C54-TiSi2, (010) slab, 8.1-Å-thick slab | PET-OMAD-S (machine-learned potential) | E_surf: 2.20 J/m²
hexagonal FeSe (P63/mmc), (11-20) surface, 5.7 Å film | DFT (LDA) | workfunction: 4.96 eV [observed: FeSe (P4/nmm): work function 5.05 eV (on the (001) face, by laser photoemission, on a cleaved crystal)]
CrWMo2O12 (#1) | DFT-PBEsol (remark: doubtful) | hole effective mass mh* harmonically averaged over directions: 1.697 m0
chalcopyrite CuGaSe2 (I-42d) | DFT (r2SCAN) | theoretical VBM–CBM gap: 0.72 eV [observed: band gap 1.68 eV (bulk)]